DFT results

MoAs (I4_1md, No. 109), on the lattice of NbAs by PBE => density of states N(E) averaged over approximately E_F ± 0.2 eV 0.772 states/eV per atom, mean magnitude of the group velocity on the Fermi surface 3.249 10⁵ m/s
Ba2ZrSnO6 (P4/mmm, No. 123) by AM05 => direction-averaged hole mass m_h (harmonic mean) 1.291 m_0
ordered InP0.5As0.5 (R3m, No. 160), +3% biaxial strain in the (0001) plane by GFN1-xTB (tight binding) => E(ε) − E(0) 14.74 meV per atom, mean biaxial stress (tension positive) 2.847 GPa
Bi2Sc2SeTe5, sheet by PBEsol (remark: doubtful) => electron affinity (EA) 4.34 eV
cubic SrTiO3 (Pm-3m, No. 221), -4.5% biaxial strain in the (111) plane, other dimensions held by PET-MAD-S 1.6 (machine-learned potential) => E(ε) − E(0) 72.61 meV per atom, mean biaxial stress (tension positive) -24.25 GPa
TiNi2Al (Fm-3m) by PBE+SOC => density of states N(E) averaged over approximately E_F ± 0.2 eV 0.854 states/eV per atom, mean magnitude of the group velocity on the Fermi surface 3.023 10⁵ m/s
beta-CuCl, -3% biaxial strain in the (0001) plane by PBE => volume per atom 19.5 A^3/atom; vs observed: unstrained CuCl (P63mc): volume = 21.25 Å³/atom (diffraction)
AuBiS2 (P3m1, No. 156), on the lattice of AuBiSe2 by SCAN => calculated band-gap energy 0.00 eV
Sn2PtS4Se2, two-dimensional structure, +1.6% biaxial strain in its plane by HSE06@PBE => calculated smallest valence-to-conduction band gap at the same k-point 2.408 eV
Al2GaBNSb3 (Amm2, No. 38) by SevenNet-0 (machine-learned potential) => volume per atom 21.6 A^3/atom
L21 Ni2CuSn by r²SCAN => density of states N(E) averaged over approximately E_F ± 0.4 eV 0.557 states/eV per atom
GdMn2Co9Ni (Imm2, No. 44) by PBE+U => ΔE_f -0.02 eV per atom
ordered In0.5Ga0.5AlO3 (R3, No. 146), -3.6% biaxial strain in the (10-10) plane, other dimensions held by PBEsol => calculated smallest valence-to-conduction band gap at the same k-point 3.898 eV
PdHgPb4 (I422) by PET-OMat-S (machine-learned potential) => ΔE_f -0.08 eV per atom
NbN (Fm-3m) by vdW-DF-cx => elastic modulus C44 81.20 GPa, Poisson's ratio (Voigt–Reuss–Hill average) 0.314, speed of sound (longitudinal, polycrystalline) 7.881 km s⁻¹, polycrystalline transverse sound velocity 4.102 km s⁻¹, Debye temperature from elastic constants 621.3 K; vs observed: C44 = 117 GPa (295 K, neutron scattering), Poisson's ratio = 0.26 (sound velocity), Debye temperature = 363 K (calorimetric, heat capacity); NbN (hexagonal epsilon-NbN, P63/mmc): longitudinal speed of sound = 8.77 km/s (ceramic, 300 K, ultrasonic interferometry), transverse speed of sound = 4.91 km/s (ceramic, 300 K, ultrasonic interferometry)
MgCd3Hg3Te7 (R3m, No. 160), +2% biaxial strain in the (0001) plane by PBEsol => out-of-plane strain ε_⊥ for the (0001) orientation -1.655 %
PdTeSe (P21/c), +0.8% uniaxial strain along [001] by LDA => density of states N(E) averaged over approximately E_F ± 0.4 eV 0.572 states/eV per atom
cubic perovskite LaAlO3, -0.75% biaxial strain in the (001) plane by HSE06@PBE => calculated band-gap energy 5.01 eV; vs observed: unstrained LaAlO3 (perovskite): band gap = 5.6 eV (d-state bandgap)
HfZrSnS6 (P3m1, No. 156), -2% biaxial strain in the (0001) plane by PET-OMAD-S+D3(BJ) (machine-learned potential) => E(ε) − E(0) 8.719 meV per atom, mean biaxial stress (tension positive) -3.525 GPa
ordered W0.5Mo0.5 (Ama2, No. 40), -0.8% biaxial strain in the (010) plane by MACE-MPA-0 (machine-learned potential) => volume per atom 15.9 A^3/atom
RuNi3Si8 (Cmmm, No. 65) by LDA => density of states N(E) averaged over approximately E_F ± 0.4 eV 0.238 states/eV per atom
HfZr2TiO8 (I-42m), -1% biaxial strain in the (110) plane by MACE-MPA-0 (machine-learned potential) => volume per atom 11.3 A^3/atom
ScInAl2N4 (I-4), -1.2% uniaxial strain along [001] by PBEsol => mean lateral strain ε_lat 0.467 %
Pd2NiAg2Cu7 (Pmm2, No. 25) by LDA => mass per unit volume 10.51 g/cm^3, average nearest-neighbor distance ⟨d_NN⟩ 2.548 Å, a-axis length 3.647 Å, cell parameter along the b axis 3.670 Å, unit cell dimension c 11.01 Å, mean distance between the palladium site and the 12 closest atoms 2.581 Å
Na3Li3Cl4I2 (P2/m), -1.5% biaxial strain in the (100) plane by PBEsol => electron effective mass 0.40 m_0
NiAg (Pm-3m, No. 221) by EAM (force field) (remark: without LO-TO splitting) => maximum zone-center phonon frequency (no LO-TO splitting) 204 cm⁻¹
Na4RuIrO6 (C2, No. 5), at 4 GPa by PBEsol => a-axis length 5.372 Å, cell parameter along the b axis 9.297 Å, unit cell dimension c 5.499 Å, mass per unit volume 6.166 g/cm^3, average nearest-neighbor distance ⟨d_NN⟩ 2.088 Å, min. Ir–1NN distance 2.034 Å
ordered Na0.5Li0.5NbO3 (R3, No. 146) by HSE06@PBE => calculated smallest valence-to-conduction band gap at the same k-point 5.984 eV
BN (P-6m2, No. 187) by GFN1-xTB (tight binding) => min. optical phonon freq. at Γ (imag. as negative) 10.67 cm⁻¹
Al5Sb4Bi (R3m) by LDA => calculated smallest valence-to-conduction band gap at the same k-point 1.163 eV
In5BN6 (P31m, No. 157) by PET-OMat-S (machine-learned potential) (remark: without LO-TO splitting) => maximum zone-center phonon frequency (no LO-TO splitting) 758 cm⁻¹
ordered In0.5Al0.5Sb (P-4m2, No. 115) by PBEsol => calculated band-gap energy 0.48 eV